Formula & Space group & Method & Average volume per atom [Å³ per atom] & experiment \\
\hline
orthorhombic NiLa₂O₄ & Fmmm & DFT-r2SCAN & 13.4 & NiLa2O4 (Cmce): volume = 13.47 Å³/atom (diffraction) \\